{"formula": "B3PAsSb", "sg": "Cm", "case": "(010) surface, 3.4 Å film", "xc": "HISS+SOC", "calculated band gap Eg [eV]": 2.28}
{"formula": "BeO", "sg": "P42/mnm", "xc": "HSE06 hybrid DFT", "calculated band gap Eg [eV]": 9.18, "experiment": "BeO (wurtzite, P63mc): band gap = 10.6 eV"}